Calculated properties

[DFT (LDA)] rhombohedral InAlN₂ [R3m]: formation energy from the elements = -0.87 eV/atom
[WC] hexagonal NbWAlC [P6₃mc]: formation energy from the elements = -0.34 eV/atom
[SevenNet-0 (machine-learned potential)] tetragonal TaCoNiAl [P4mm]: formation energy from the elements = -0.46 eV/atom
[PET-OMAD-S (machine-learned potential)] Hf2ZrC2N [P-3m1]: softest optical mode frequency at q = 0 (negative if unstable) = 101.8 1/cm
[DFT-PBE] trigonal Nb₂TiC₃ [P3̄m1], at the lattice parameters of Hf₂TiC₃: density of states within about 0.2 eV of the Fermi energy = 0.368 states/eV per atom
[RPBE] aluminium, +1% uniaxial deformation along [110], cell otherwise fixed: calculated E_gap = 0.00 eV; vs experiment: unstrained Al (Fm-3m): band gap = 0 eV (a metal, no gap)
[DFT-PBEsol] indium monophosphide: Poisson's ratio ν_H in the Hill approximation = 0.293, hardness (Vickers, empirical estimate) = 4.837 GPa, polycrystalline longitudinal sound velocity = 4.792 km s⁻¹, v_t (polycrystal) = 2.594 km s⁻¹, θ_D from the mean sound velocity = 293.1 K; vs experiment: Poisson's ratio = 0.36, Knoop hardness = 401 kgf/mm² (zincblende), longitudinal speed of sound = 5.13 km/s, transverse speed of sound = 3.103 km/s (zincblende, 300 K, one of two shear modes), Debye temperature = 321 K
[DFT (LDA)] trigonal ScGaAlN₃ [P3m1], at the lattice parameters of ScInAlN₃: Voigt–Reuss–Hill shear modulus = 101.3 GPa, VRH-averaged elastic modulus E = 251.7 GPa, elastic stiffness constant C11 = 373.2 GPa, elastic stiffness constant C12 = 84.41 GPa, elastic stiffness constant C13 = 32.44 GPa
[DFT-r2SCAN] AlB2-type yttrium diboride, uniaxial strain ∥ [112̄0]: +2%: calculated E_gap = 0.00 eV; vs experiment: unstrained YB2 (P6/mmm): band gap = 0 eV (metallic, no gap)
[DFT-PBEsol] orthorhombic Al₃NP₂ [Imm2]: incompressibility = 110 GPa
[MS2] tetragonal GaAlP₂ [P4̄m2]: m_h* (harmonic average over directions) = 0.309 mₑ
[DFT-PBEsol] orthorhombic WMoGeSi [Pmm2]: softest optical mode frequency at q = 0 (negative if unstable) = 98.45 1/cm, EPC constant λ = 0.241, electron MFP at 300 K = 11.88 nm
[DFT (LDA)] rock-salt hafnium(III) nitride [Fm3̄m], under an applied pressure of 3 GPa: cell volume per atom = 11.0 Å³ per atom; vs experiment: HfN (Fm-3m) at ambient pressure: volume = 11.53 Å³/atom (diffraction)
[PET-OMat-S (machine-learned potential)] half-Heusler TiNiGe: softest optical mode frequency at q = 0 (negative if unstable) = 235.1 1/cm, average lattice thermal conductivity at 300 K = 19.41 W m-1 K-1, κ_l,avg (300 K, no isotope scattering) = 21.45 W m-1 K-1
[DFT-PBEsol] AgCuRu [P3m1]: θ_D from the mean sound velocity = 333.3 K
[SCC-DFTB (tight binding)] hexagonal diamond elemental silicon, biaxially strained by +2% in the (0001) plane: cell volume per atom = 21.0 Å³ per atom; vs experiment: unstrained Si (Fd-3m): volume = 20.02 Å³/atom (300 K, diffraction)
[SevenNet-0 (machine-learned potential)] L12 Ni₃Ge, under an applied pressure of 4 GPa: softest optical mode frequency at q = 0 (negative if unstable) = 139.3 1/cm
[PET-OMAD-S (machine-learned potential)] cubic cadmium monoxide [Fm3̄m], under an applied pressure of 8 GPa: cell volume per atom = 12.3 Å³ per atom; vs experiment: CdO (Fm-3m) at ambient pressure: volume = 12.94 Å³/atom (diffraction)
[PET-OMAD-S (machine-learned potential)] trigonal Cs₂PdC₂ [P3̄m1]: Voigt–Reuss–Hill shear modulus = 11.58 GPa, VRH-averaged elastic modulus E = 31.00 GPa, highest zone-center phonon frequency of the computed cell = 1821 1/cm, Poisson's ratio ν_H in the Hill approximation = 0.338
[DFT-PBEsol] antifluorite dimagnesium plumbide: incompressibility = 39 GPa; vs experiment: bulk modulus = 38.6 GPa (Voigt average from measured stiffnesses)
[PBEsol on HSE06 bands + SOC] cristobalite-type boron orthophosphate [I4̄], under an applied pressure of 4 GPa: electron mobility (directional average, 300 K) = 216.9 cm²/Vs, electron mobility perpendicular to the c axis at 300 K = 216.4 cm²/Vs
[DFT-PBEsol] PbSb2O6-type CaSb2O6 [P-31m]: softest optical mode frequency at q = 0 (negative if unstable) = 136.6 1/cm, average lattice thermal conductivity at 300 K = 10.85 W m-1 K-1, κ_ph(300 K) perpendicular to the c axis = 13.79 W m-1 K-1, phonon thermal conductivity along the c-axis at 300 K = 4.982 W m-1 K-1, κ_l,avg (300 K, no isotope scattering) = 10.96 W m-1 K-1
[DFT-PBEsol] hcp elemental magnesium [P6₃/mmc], biaxially strained by -1.5% in the (0001) plane: (ρλ)_ab = 10.03 10⁻¹⁶ Ω m², ρ_0λ along c = 8.501 10⁻¹⁶ Ω m², strain energy = 0.946 meV atom⁻¹, mean in-plane stress σ_∥ (positive = tensile) = -0.592 GPa
[DFT-r2SCAN] PdRuGe [F-43m]: cell volume per atom = 15.8 Å³ per atom